First-principles data

compound; symmetry; case; theory; remark; result; measured
Fe2SbO; Imma; -; DFT-PBEsol; -; magnetic moment 0.0 μB per atom; -
Al2PAs; R3m; -; DFT-r2SCAN; -; E_form -0.7 eV atom⁻¹; -
CuS2; R-3m; -; rev-vdW-DF2; -; lowest q = 0 optical phonon frequency ν_opt (minus sign if imaginary) 115.5 cm^-1; -
C14H12N2O4; P-1; -1.6% biaxial strain in the (001) plane; r2SCAN+D3(BJ); -; "energy difference ΔE with respect to the unstrained lattice 0.214 meV atom⁻¹; avg. in-plane stress (+ = tension) -0.223 GPa"; -
Al5Cr; P-62m; -; optB88-vdW; -; "DOS within ~0.2 eV of EF 0.796 states/eV per atom; spin polarization near EF -77.57 %; largest on-site spin moment 1.111 Bohr magnetons"; -
AsCr2; Fm-3m; -; DFT (LDA); not the ground state; "DOS within ~0.4 eV of EF 1.397 states/eV per atom; spin polarization near EF 45.45 %; largest on-site spin moment 1.777 Bohr magnetons"; AsCr2 (P4/nmm): ordered moment 0.4 μB (for Cr, neutron diffraction)
Cl3CoCs; P63/mmc; +2.25% biaxial strain in the (0001) plane, other dimensions held; HSE03; -; computed E_gap 2.9 eV; -
BiNbO6Sr2; C2/m; -; DFT-HSE06; -; avg. NN distance at the Bi site (6 neighbors) 2.336 angstrom; -